ordered In0.5Ga0.5S (P3m1) was studied in PBE+D3(BJ), where its ΔE_f equals -0.65 eV per atom.
hcp cobalt (P6_3/mmc) (+3.6% biaxial strain parallel to (0001)) was studied in DFT-r2SCAN, where its V/N equals 11.1 Å^3/atom. When unstrained Co (P63/mmc) is measured, the volume is 11.08 Å³/atom (diffraction).
ordered Ga0.2Al0.8 (I4/mmm) was studied in MACE-MPA-0 (machine-learned potential), where its second-order elastic constant C44 equals 18.50 GPa.
Within GLLB-SC, ordered Cd0.25Zn0.75O (Cm) is found to have a CBM effective mass of 0.20 m0.
PtNi6 (C2/m) (FM) was studied in DFT (LDA), where its cell length a equals 10.61 angstrom, its lattice parameter b equals 2.537 angstrom, its unit cell dimension c equals 6.052 angstrom, its D_calc equals 11.95 g/cc, its mean nearest-neighbour distance equals 2.420 angstrom and its β (conventional cell) equals 111.0 deg.
Within PET-OMAD-S (machine-learned potential), SnSi7Ge8 (P-4m2) (+4.5% shear strain between [001] and [100]) is found to have a ΔE vs. the undeformed cell of 6.844 meV atom⁻¹ and a shearing stress (τ) of 2.246 GPa.
Within DFT-PBEsol, CdFe2O4 (I41/amd) (+4.5% shear strain between [110] and [001]) is found to have a net magnetization of 0.00 μB per atom.
LaIr3Ge2 (P6/mmm) (+3% uniaxial strain along [1-100]) was studied in DFT-r2SCAN, where its mean density of states in a window of roughly ±0.2 eV centred on E_F equals 0.285 states/eV per atom, its ΔE vs. the undeformed cell equals 12.67 meV atom⁻¹ and its uniaxial stress (tension positive) equals 7.495 GPa.